Computed values

compound & symmetry & case & method & remark & result & lab value \\
\hline
strontium tin selenide (Sr3SnSe4) & Fmm2, no. 42 & - & r2SCAN+rVV10 & - & cell volume per atom 30 Å^3/atom & - \\
potassium sodium palladium telluride (K3NaPd2Te4) & Pmm2, no. 25 & - & HSE & - & theoretical E_gap 0.7 eV & - \\
Ca2FeO3Br & I4mm, no. 107 & - & r2SCAN+rVV10 & - & cell volume per atom 16 Å^3/atom & - \\
GaTeSe5Cl3 & Cm, no. 8 & - & rev-vdW-DF2 & - & total magnetic moment per atom 0.0 μB per atom & - \\
Bi3O4Cl & P4/mmm, no. 123 & - & r2SCAN+rVV10 & - & volumetric mass density 8.75 g/cc; energy above the lowest-energy combination of other phases -11 meV per atom; cohesion energy 3.93 eV per atom & - \\
intermetallic Ni2Ir3Cu5 & P-4, no. 81 & - & GGA-PBE & - & enthalpy of formation 0.1 eV per atom & - \\
molybdenum technetium nitride (MoTc4N3) & P-6m2, no. 187 & - & r²SCAN & - & volumetric mass density 10.10 g/cc; cohesion energy 5.90 eV per atom; DOS at EF 0.529 per eV per atom & - \\
CaZn(CO3)2 & R32, no. 155 & - & HSE & - & theoretical smallest direct gap 6.34 eV & - \\
Rb2Ag2SiS4 & Fddd, no. 70 & - & r2SCAN+rVV10 & - & total magnetic moment per atom 0.0 μB per atom & - \\
V3NF5 & Pmn21, no. 31 & - & r²SCAN & - & enthalpy of formation -2.7 eV per atom & - \\
sodium yttrium fluoride (NaYF4) & I41/amd, no. 141 & - & HSE & - & cell volume per atom 13 Å^3/atom & - \\
Cs3RbAl4Cl16 & Pm & - & r²SCAN & - & high-frequency dielectric constant ε∞ (r2SCAN) 2.37 & - \\
lead tin fluoride (Pb2SnF6) & P31m, no. 157 & - & HSE & - & theoretical E_gap 3.6 eV & - \\
Sr2CaWO6 & P21/c & - & HSE & - & theoretical smallest direct gap 4.75 eV; volumetric mass density 5.94 g/cc; energy above the lowest-energy combination of other phases -36 meV per atom & band gap = 3.6 eV (powder, diffuse reflectance) \\
manganese selenide (Mn2Se3) & P63/mmc, no. 194 & - & r²SCAN & - & enthalpy of formation -0.7 eV per atom & - \\
Ba2SrBN3 & P4mm, no. 99 & - & r2SCAN+rVV10 & - & total magnetic moment per atom 0.0 μB per atom & - \\
zirconium manganese nitride (Zr2Mn2N) & P-3m1, no. 164 & - & r2SCAN+rVV10 & - & total magnetic moment per atom 0.0 μB per atom & - \\
lithium tungsten rhenium oxide (Li2WReO6) & R3, no. 146 & - & r²SCAN & - & maximum magnetic moment on an individual atom 1.18 μB; net magnetization 0.00 T; energy advantage of parallel spin alignment over the best alternative arrangement -143 meV per magnetic atom & - \\
VSeS & P63mc, no. 186 & - & r2SCAN+rVV10 & - & enthalpy of formation -0.9 eV per atom & - \\
intermetallic PdCuAu & P4/mmm, no. 123 & - & r²SCAN & the crystal is unstable & reaction exothermicity with solid sulfur 0.94 eV per atom & - \\
barium zirconium tin oxide (Ba2ZrSnO6) & Fm-3m, no. 225 & - & GGA-PBE & - & enthalpy of formation -2.8 eV per atom & - \\
silver cadmium gallium sulfide (AgCd2GaS4) & I-4, no. 82 & - & HSEsol & - & theoretical smallest direct gap 1.91 eV; volumetric mass density 4.84 g/cc; energy above the lowest-energy combination of other phases 11 meV per atom & AgCd2GaS4 (orthorhombic): density = 4.726 g/cm³ (from X-ray cell); AgCd2GaS4 (Pmn21): band gap = 2.28 eV (single crystal, 297 K, optical absorption edge) \\
manganese scandium selenide (MnSc2Se4) & Fd-3m, no. 227 & double counting: following, kelvin: 600 & PBEsol+DMFT at 600 K & - & magnetic-ion contribution to the states at the poorer edge of that gap 0.0 % & - \\
intermetallic CaTbMg2 & Fm-3m, no. 225 & - & GGA-PBE & - & enthalpy of formation -0.1 eV per atom & - \\
Cs3Sb2F9 & P-3m1, no. 164 & - & r2SCAN+rVV10 & - & volumetric mass density 4.27 g/cc; energy above the lowest-energy combination of other phases 109 meV per atom; cohesion energy 3.87 eV per atom & - \\
SrCaF4 & P-6 & - & r²SCAN & - & volumetric mass density 4.26 g/cc; energy above the lowest-energy combination of other phases 45 meV per atom; cohesion energy 5.43 eV per atom & - \\
intermetallic CsAu4Sn2 & Cmme, no. 67 & - & r²SCAN & - & volumetric mass density 9.22 g/cc; cohesion energy 3.14 eV per atom; DOS at EF 0.46 per eV per atom & - \\
TlReOCl4 & C2/m, no. 12 & - & r2SCAN+rVV10 & - & theoretical smallest direct gap 0.45 eV & - \\
zirconium iron hydride (ZrFeH4) & Cmc21, no. 36 & - & r²SCAN & - & enthalpy of formation -0.3 eV per atom & - \\
LiReO4 & P63mc & - & r²SCAN & - & total magnetic moment per atom 0.0 μB per atom & - \\
sodium lanthanum iron oxide (Na2La3Fe3O12) & P1, no. 1 & - & r2SCAN+U & - & volumetric mass density 5.80 g/cc; energy above the lowest-energy combination of other phases 48 meV per atom; DOS at EF 0.07 per eV per atom & - \\
lithium manganese vanadium oxide (LiMnVO5) & R32, no. 155 & - & r2SCAN+U & - & maximum magnetic moment on an individual atom 2.57 μB; net magnetization 0.00 T; energy advantage of parallel spin alignment over the best alternative arrangement -27.5 meV per magnetic atom & - \\